Computed values

- monoclinic Te$_6$ICl$_2$ (space group C2/m): DD-r2SCANH with spin-orbit coupling E$_g$^dir − E$_g$ (DD-r2SCANH) 0.10 eV
- Co4O3(AsO4)2 (space group P-1), element: Co: PBEsol+U+V (U and V by linear response) DFT+U+V bandgap E$_g$ (PBEsol functional) 2.76 eV
- tetragonal TiNb$_2$Sn (space group P4$_2$/mmc): r2SCAN formation energy from the elements -0.25 eV atom⁻¹
- monoclinic MnI$_2$·2H$_2$O (space group C2/m): r2SCAN+rVV10 V/N 17.2 Å^3/atom
- monoclinic Fe$_3$(PO$_4$)$_2$·8H$_2$O (space group C2/m): r2SCAN+U+rVV10 (remark: the magnetic order is undecided) total magnetic moment per atom 0.11 μB/atom
- orthorhombic NdPtIn (space group Pnma): PBE crystallographic density D$_x$ 10.70 g/cm^3, E$_{compound}$ − E$_{competing}$ phases 21 meV/atom, Fermi-level density of states 0.53 per eV per atom
- Zr2Pd2GaSb (space group R3m): r2SCAN crystallographic density D$_x$ 7.91 g/cm^3, E$_{compound}$ − E$_{competing}$ phases 68 meV/atom, atomization energy per atom 4.95 eV atom⁻¹, Fermi-level density of states 0.23 per eV per atom
- tetragonal RbCuMnTe$_2$ (space group I$\bar{4}$m2): HSE06 calculated minimum direct band gap 2.59 eV
- tetragonal LiFeF$_4$ (space group I4$_1$/a): r2SCAN+U total magnetic moment per atom 0.00 μB/atom
- orthorhombic SrMn$_2$O$_4$ (space group Ama2): r2SCAN calculated band gap 1.63 eV
- rhombohedral calcium titanium trioxide (space group R$\bar{3}$): r2SCAN V/N 12.1 Å^3/atom; vs lab value: CaTiO3 (Pnma): volume = 11.18 Å³/atom (diffraction)
- NaEu2O3 (space group Immm): r2SCAN crystallographic density D$_x$ 6.84 g/cm^3, E$_{compound}$ − E$_{competing}$ phases -31 meV/atom, atomization energy per atom 5.15 eV atom⁻¹, Fermi-level density of states 1.01 per eV per atom
- hexagonal rhenium(VI) oxide (space group P6/mmm): PBE incompressibility 183 GPa; vs lab value: ReO3 (Pm-3m): bulk modulus = 211 GPa (from measured elastic constants)
- orthorhombic CaLu$_3$Mg$_2$Ga$_3$ (space group Amm2): r2SCAN shear elastic modulus 43.5 GPa, tensile modulus 105 GPa
- monoclinic NaLiSiO$_3$ (space group P2$_1$): r2SCAN formation energy from the elements -2.64 eV atom⁻¹
- PbCl2-type BaBrCl (space group Pnma): HSE06 formation energy from the elements -2.64 eV atom⁻¹
- monoclinic Co$_2$Mn$_3$TiO$_8$ (space group C2/m): r2SCAN crystallographic density D$_x$ 5.04 g/cm^3, E$_{compound}$ − E$_{competing}$ phases 43 meV/atom, atomization energy per atom 5.39 eV atom⁻¹, Fermi-level density of states 0.15 per eV per atom
- monoclinic Ti$_2$N$_2$ICl (space group P2$_1$/m): r2SCAN formation energy from the elements -1.58 eV atom⁻¹
- rhombohedral Na$_2$TmScO$_4$ (space group R$\bar{3}$m): r2SCAN crystallographic density D$_x$ 5.42 g/cm^3, E$_{compound}$ − E$_{competing}$ phases 21 meV/atom
- orthorhombic CuFeSeS (space group I2$_1$2$_1$2$_1$): r2SCAN crystallographic density D$_x$ 4.91 g/cm^3, atomization energy per atom 3.96 eV atom⁻¹
- NaLiThN2 (space group P-3m1): HSE06+D3 V/N 13.6 Å^3/atom
- tetragonal BrEuO4Sb2 (space group P4/mmm): r2SCAN (remark: the magnetic order is undecided) largest atomic magnetic moment 6.01 Bohr magnetons, volume magnetization μ$_{0M}$ 0.00 T, magnitude of the spin polarization at the Fermi level 0.0 %, E(lowest non-FM order) − E(FM) -2 meV per magnetic atom
- orthorhombic MnFe$_2$NiB$_2$ (space group Fmm2): r2SCAN V/N 9.2 Å^3/atom
- rhombohedral lutetium oxide chloride (space group R$\bar{3}$m): an optimally tuned hybrid (PBE-based, with a spin-orbit correction) calculated lowest direct band gap minus fundamental band gap from the optimally tuned hybrid 0.22 eV